{"compound": "Ru2Co2Ag", "space_group": "I4mm", "method": "DFT-PBEsol", "remark": "without LO-TO splitting", "highest Γ-point phonon frequency [cm-1]": 278}
{"compound": "tin antimonide (SnSb3)", "space_group": "R-3m", "system": "+2% uniaxial strain along [11-20]", "method": "DFT-PBEsol", "cell volume per atom [Å³/atom]": 29}
{"compound": "calcium lanthanum bismuth oxide (Ca2LaBiO6)", "space_group": "R-3", "method": "DFT-HSE06", "calculated band gap [eV]": 4.0}
{"compound": "TaTiW4 intermetallic", "space_group": "C2/m", "method": "PET-MAD-S 1.6 (machine-learned potential)", "arithmetic mean of the Voigt and Reuss shear moduli [GPa]": 89.43, "Young's modulus (Voigt–Reuss–Hill average) [GPa]": 233.1, "isotropic Poisson ratio (VRH)": 0.303, "longitudinal sound velocity v_l (polycrystalline) [km s⁻¹]": 4.401, "polycrystalline transverse sound velocity [km s⁻¹]": 2.338, "θ_D from elastic constants [K]": 306.7}
{"compound": "indium gallium aluminum arsenide (In2GaAl2As5)", "space_group": "I-4m2", "method": "optB88-vdW", "enthalpy of formation [eV per atom]": -0.4}
{"compound": "Sc3Cd2In intermetallic", "space_group": "P4/mmm", "method": "DFT-PBEsol", "enthalpy of formation [eV per atom]": -0.4}
{"compound": "potassium molybdenum telluride (K3MoTe4)", "space_group": "I-43m", "method": "vdW-DF-cx", "magnetic moment [Bohr magnetons per atom]": 0.1}
{"compound": "calcium cobalt copper nitride (Ca2CoCuN2)", "space_group": "Pmmm", "method": "DFT-r2SCAN", "maximum spin magnetic moment on a single atom [μ_B]": 1.503}
{"compound": "thulium manganese germanide (TmMn2Ge2)", "space_group": "I4/mmm", "method": "HSE03", "calculated band gap [eV]": 0.0}
{"compound": "C2H9N4O4P", "space_group": "Cc", "system": "at 2 GPa", "method": "PET-OMat-S+D3(BJ) (machine-learned potential)", "cell volume per atom [Å³/atom]": 8, "expt.": "C2H9N4O4P (Cc) at ambient pressure: volume = 9.31 Å³/atom (293 K, diffraction)"}
{"compound": "CH3N3O2Se", "space_group": "P-1", "system": "at 6 GPa", "method": "r²SCAN+D4", "cell volume per atom [Å³/atom]": 10}
{"compound": "V6RhGa intermetallic", "space_group": "Pm-3", "method": "vdW-DF3-opt1", "density of states N(E) averaged over approximately E_F ± 0.2 eV [states/eV per atom]": 1.134}